DFT results

| Formula | Space group | Case | Theory | Remark | Result | measured |
|---|---|---|---|---|---|---|
| trigonal AlAs2B | P3m1 | - | GGA-PBEsol | - | DOS near E_F (about ±0.4 eV) 0.287 states/eV per atom | - |
| 3C-silicon carbide | - | under uniaxial strain of +1% in the [110] direction | vdW-DF-cx | - | average electron effective mass 0.30 m_e | unstrained SiC (3C, F-43m): electron mass 0.32 m_e (conductivity) |
| orthorhombic GeSiTi | F222 | under uniaxial strain of -2% in the [001] direction | GGA-PBE | - | DOS near E_F (about ±0.2 eV) 0.348 states/eV per atom; strain energy 6.676 meV atom⁻¹; uniaxial stress σ (positive in tension) -6.955 GPa | - |
| titanium nitride (TiN) | - | [001] axis strained by +2%, remaining dimensions unchanged | PW91 | - | frequency of the lowest Γ-point optical mode (negative values denote imaginary frequencies) 446.2 1/cm | - |
| tetragonal Co3Fe5Pd2 | P4/mmm | - | DFT-LDA | doubtful | DOS near E_F (about ±0.2 eV) 0.870 states/eV per atom | - |
| orthorhombic potassium arsenite (KAsO2) | Pbcm | +2% biaxial strain in (100), no Poisson relaxation | GGA-PBEsol | - | computed smallest direct gap 3.852 eV | - |
| hexagonal Br2MoP2W | P-6m2 | under 2 GPa pressure | DFT-LDA | - | DOS near E_F (about ±0.2 eV) 0.845 states/eV per atom | - |
| orthorhombic CdPbSeTe | Pmm2 | - | PW91 | - | enthalpy of formation -0.39 eV per atom | - |
| monoclinic F3N3Os2 | C2 | - | r2SCAN+rVV10 | - | computed band gap E_g 0.00 eV | - |
| cubic perovskite barium titanate | - | (110)-plane biaxial strain: -4.5% | GGA-PBE | - | computed smallest direct gap 1.601 eV | unstrained BaTiO3 (Pm-3m): band gap 3.41 eV (thermal gap from high-temperature equilibrium conductivity (above 600 C), conductivity minimum vs PO2) |
| Cu2InAlO4 | C2/m | +0.5% uniaxial strain along [100] | GGA-PBE | - | average electron effective mass 0.52 m_e | - |
| monoclinic Ag2CoSn | Pm | spin-restricted | GGA-PBEsol | - | DOS near E_F (about ±0.4 eV) 0.754 states/eV per atom; energy difference ΔE relative to the calculation started from ferromagnetic (FM) order 41.52 meV per Co atom | - |
| orthorhombic CoMnTe2 | Pmma | (001)-plane biaxial strain: -2% | AM05 | - | computed band gap E_g 0.00 eV | - |
| wurtzite gallium arsenide | P63mc | - | PBEsol+D3(BJ) | - | average volume per atom 22.5 Å3/atom | GaAs (F-43m): volume 22.59 Å³/atom (diffraction) |
| trigonal Mg4Se3Te | P3m1 | - | PET-MAD-S 1.6 (machine-learned potential) | - | shear modulus (VRH average) 15.92 GPa; Young's modulus (Voigt–Reuss–Hill average) 42.64 GPa; single-crystal elastic constant C11 67.57 GPa; single-crystal elastic constant C12 34.92 GPa; single-crystal elastic constant C13 30.77 GPa; single-crystal elastic constant C33 69.64 GPa | - |
| orthorhombic Ge3Si4Sn3 | Imm2 | under uniaxial strain of -0.75% in the [010] direction | GGA-PBE | doubtful | DOS near E_F (about ±0.2 eV) 0.089 states/eV per atom | - |
| 4H-tin disulfide | P63mc | - | rev-vdW-DF2 | - | computed smallest direct gap 1.328 eV | SnS2 (P-3m1): smallest direct gap 2.88 eV (optical measurement) |
| monoclinic HfO5W | Cm | (100)-plane biaxial strain: -0.5% | GGA-PBEsol | - | strain energy 0.737 meV atom⁻¹; mean in-plane stress (negative in compression) -1.446 GPa | - |
| cubic SrMoO3 | Pm-3m | - | GGA-PBEsol | without LO-TO splitting | ω_max(Γ) 632 1/cm | - |
| hexagonal CoGe2Mn2Pd | P-6m2 | using the Mn2CoNiGe2 cell parameters | GGA-PBE | - | magnetic moment 0.94 Bohr magnetons per atom | - |
| MgGeN2 | R3m | - | PW91 | - | enthalpy of formation -0.52 eV per atom | - |
| TaW4CN4 | P-6m2 | +3% biaxial strain in the (0001) plane | revPBE | - | computed band gap E_g 0.00 eV | - |
| hexagonal LaNi3Sn2 | P6/mmm | - | WC | - | computed band gap E_g 0.00 eV | - |
| rhombohedral GaLaPtZn | R3m | - | GGA-PBEsol | - | enthalpy of formation -0.69 eV per atom | - |